Calculated properties

r2SCAN gives GaAl2As2Sb (space group I-4m2) (at 3 GPa) a lattice thermal conductivity at 300 K, averaged over x, y and z of 37.54 W/m-K, a κ_L perpendicular to c at 300 K of 40.77 W/m-K and a mean phonon thermal conductivity κ_ph at 300 K, excluding phonon-isotope scattering of 38.18 W/m-K.
SevenNet-0+D3(BJ) (machine-learned potential) gives orthorhombic BS (space group Fmm2) a cell volume per atom of 14.0 Å3/atom.
DD-RSH-CAM predicts that BeCd2ZnS4 (space group R3m) (+2.4% uniaxial strain along [11-20], other dimensions held) has a calculated E_g (direct) of 3.090 eV.
PET-OMat-S (machine-learned potential) gives monoclinic Zn4SeS2Te (space group Cm) (remark: without LO-TO splitting) a highest phonon wavenumber at q = 0 (without LO–TO splitting) of 281 cm-1.
HSE03 predicts that tetragonal ZrTiCu2Si4 (space group P4mm) has a cell volume per atom of 14.5 Å3/atom.
HSE12s predicts that hexagonal Pd2Ge (space group P-62m) ((0001)-plane biaxial strain: -3%) has a density of electronic states g(E) within roughly 0.2 eV on either side of the Fermi level of 0.170 states/eV per atom, a strain-induced change in total energy of 14.35 meV per atom and an average in-plane stress (tensile positive) of -4.980 GPa.
vdW-DF gives 4H-ZnS (ε_[0001] = -0.5%, uniaxial) a strain-induced change in total energy of 0.235 meV per atom and a tension-positive uniaxial stress of -0.692 GPa.
WC gives tetragonal ZnCdSe2 (space group P4/mmm) a heat of formation of -0.44 eV per atom.
PBEsol gives orthorhombic W2IrCu (space group Cmmm) a speed of sound (longitudinal, polycrystalline) of 5.142 km s⁻¹, a speed of sound (shear waves, polycrystal) of 2.695 km s⁻¹ and a Debye characteristic temperature from elastic data of 370.4 K.
In the lab, unstrained LuVO4 (I41/amd) shows a volume of 12.80 Å³/atom (298 K, diffraction). r2SCAN+rVV10 predicts that zircon-type LuVO4 ((001)-plane biaxial strain: +1.6%) has a cell volume per atom of 12.9 Å3/atom.
Measurements on unstrained LaTaO4 (Cmc21) find a volume of 13.63 Å³/atom (diffraction). PBEsol gives orthorhombic LaTaO4 (space group Cmc21) ((100)-plane biaxial strain: +1.5%) a cell volume per atom of 13.8 Å3/atom.
PBEsol gives Ba3CaTe4 (space group Cmmm) a lowest zone-center optical phonon frequency (negative if imaginary) of 40.51 cm-1, a lattice thermal conductivity at 300 K, averaged over x, y and z of 3.304 W/m-K, a mean phonon thermal conductivity κ_ph at 300 K, excluding phonon-isotope scattering of 3.336 W/m-K, an average high-frequency dielectric constant of 6.472 and a direction-averaged n(0) of 2.544.
optB88-vdW gives TiWN2 (space group P-6m2) a density of electronic states g(E) within roughly 0.2 eV on either side of the Fermi level of 0.440 states/eV per atom and a mean carrier speed at the Fermi energy of 5.258 10⁵ m/s.
MS1 gives Ag2SrCdCl6 (space group R3) a calculated band gap of 2.66 eV.
r2SCAN gives tetragonal BaFe2PAs (space group I4mm) a lattice parameter along the a axis of 3.845 Å, a lattice parameter c of 12.57 Å, a theoretical density of 6.341 g/cm³, a mean distance to the closest neighbouring atom of 2.441 Å, a shortest As–X distance (X in the first shell) of 2.301 Å and a longest As–X distance (X = first-shell neighbor) of 2.301 Å.
LDA gives rocksalt MgSe (space group Fm-3m) ((110)-plane biaxial strain: +3%) a strain-induced change in total energy of 14.77 meV per atom and an average in-plane stress (tensile positive) of 4.030 GPa.